Simulation summary

| Formula | Space group | System | Method | Remark | Result | experiment |
|---|---|---|---|---|---|---|
| HfHgTe2 | R-3m | - | PET-OMAD-S (machine-learned potential) | - | volume 33.8 Å³/atom | - |
| TaAuCu | P-6m2 | - | DFT-LDA | - | volume 14.9 Å³/atom | - |
| rhombohedral dibismuth tritelluride | R-3m | -3.6% [1-100] uniaxial strain | PET-OMat-S+D3(BJ) (machine-learned potential) | without LO-TO splitting | top optical phonon 146 cm-1 | unstrained Bi2Te3 (rhombohedral, R-3m): highest zone-centre phonon = 133 cm⁻¹ (300 K, Raman) |
| PbSnSeTe | R3m | - | GGA-PBEsol | - | energy of formation -0.41 eV/atom | - |
| Ga5Sb3Te3 | Pmm2 | at the lattice parameters of Al5Sb3Te3 | HSE | - | calculated band gap 0.68 eV | - |
| L21 TaCo2Ga | - | - | GGA-PBEsol | without LO-TO splitting | top optical phonon 219 cm-1 | - |
| ScZrSi2Bi2 | P4mm | - | HISS | without LO-TO splitting | top optical phonon 327 cm-1 | - |
| Co3PtSi4 | R3 | - | PET-OMat-S (machine-learned potential) | - | shear modulus (Hill average) 75.48 GPa; Young's modulus (Hill average) 201.8 GPa; elastic constant C11 307.4 GPa; elastic constant C12 154.6 GPa; elastic constant C13 147.3 GPa; elastic constant C33 348.8 GPa | - |
| RbMgTlF4 | I4mm | (001) biaxial strain, ε = +2.4% | r2SCAN+D4 | - | lowest optical phonon at the zone centre (negative if imaginary) 49.17 cm⁻¹; mean electronic relative permittivity 2.590; long-wavelength refractive index (mean over directions) 1.609; birefringence (extraordinary less ordinary index) -0.045 | - |
| GaAl2As3 | I-4m2 | P = 1 GPa | r²SCAN | - | lowest optical phonon at the zone centre (negative if imaginary) 89.40 cm⁻¹; mean lattice thermal conductivity at 300 K 46.24 W/(m K); lattice thermal conductivity across the c axis at 300 K 50.39 W/(m K); mean lattice thermal conductivity at 300 K with a single isotope of each element 46.85 W/(m K) | - |
| Rb4Br3I | Cmmm | - | BEEF-vdW | - | volume 46.9 Å³/atom | - |
| ZnCdAl4O8 | C2/m | - | r2SCAN+D3(BJ) | doubtful | hole mass (harmonic mean over directions) 1.679 m_e | - |
| Tl2SeI4 | I4/mmm | - | optB88-vdW | - | volume 42.2 Å³/atom | - |
| Ir5Ni | P4/mmm | - | HISS | - | calculated band gap 0.00 eV | - |
| WNi2Al | P63/mmc | - | OFR2 | - | volume 12.7 Å³/atom | - |
| LiSr2CuO4 | P4/mmm | - | r²SCAN | - | hole mass (harmonic mean over directions) 1.021 m_e | - |